DFT results

Experimentally, PbVO3 (P4mm) has a volume of 13.53 Å³/atom (300 K, diffraction). MACE-MPA-0 (machine-learned potential) gives tetragonal PbVO3 an atomic volume of 15 Å3/atom. When unstrained WSe2 (P63/mmc) is measured, the volume is 20.26 Å³/atom (diffraction). PBE+D3(BJ) gives 2H-tungsten diselenide (under biaxial strain of -2.4% in the (0001) plane) an atomic volume of 19 Å3/atom. PET-MAD-S 1.6 (machine-learned potential) predicts that Ge7SeTe6 [R3, #146] (under biaxial strain of -1.2% in the (0001) plane) has an atomic volume of 27 Å3/atom. CHGNet 0.3.0 (machine-learned potential) predicts that ordered Si0.5Ge0.5 [Cm, #8] (under biaxial strain of -1.6% in the (001) plane) has an atomic volume of 22 Å3/atom.